First-principles data

RbY(TeO3)2 [Pnma]
functional: rVV10
volume: 18.0 Å³/atom
observed: volume 17.90 Å³/atom (298 K, diffraction)

cubic perovskite BaIrO<sub>3</sub>
functional: vdW-DF3-opt2
volume: 13.1 Å³/atom
observed: volume 13.79 Å³/atom (diffraction)